Calculated properties

When the (001) surface of CrRh2Te4 (C2/m) (17.8 Å film) is calculated with DFT-r2SCAN (remark: doubtful: it includes the strain energy of another functional's geometry), the surface energy σ is 1.1 J m⁻². Experimentally, WTe2 (Pmn21) has a work function of 4.9 eV ((001) face, laser ARPES). When a freestanding sheet of 1T'-WTe₂ (P2₁/m) (4 layers thick) is calculated with rev-vdW-DF2, the work function Φ is 4.7 eV. When the IrRu₃(100) surface (Pmmn) (film thickness 6.4 Å) is calculated with DFT (LDA) (remark: doubtful: it includes the strain energy of another functional's geometry), the surface energy σ is 3.3 J m⁻². We ran PET-OMat-S (machine-learned potential) on a neutral aluminum vacancy defect (site 2 of 5) in Al₅PtCo₂Ru₂ (P4mm) (40-atom supercell, referenced to the pure elements) and found that its formation energy E_f is 3.8 eV. We ran MGGAC on a substitutional chlorine impurity at the carbon site (2-fold site) in Mg₂C₃ (P2₁/c) (substituted fraction x = 1/18) and found that its total magnetic moment per cell is 1 μB and its largest local magnetic moment (spin contribution) is 0.171 μB. When In₈Au₃Pd₂ (Cmmm) is calculated with DFT-PBEsol, the compression modulus is 82 GPa. When the Mn₃V₂Ta(101) surface (P4/mmm) (film thickness 8.3 Å) is calculated with DFT-HSE06, the work function Φ is 4.0 eV. We ran DFT-r2SCAN on a substitutional tungsten impurity at the vanadium site (site 3 of 3) in V₁₀Si₆C (P3̄1m) (substituted fraction x = 1/20) and found that its unit-cell edge length a is 7.112 Å, its cell parameter along the c axis is 4.796 Å, its average distance from the dopant atom to the nearest neighboring atom is 2.117 Å and its ΔV_atom/V_atom is 0.429 %.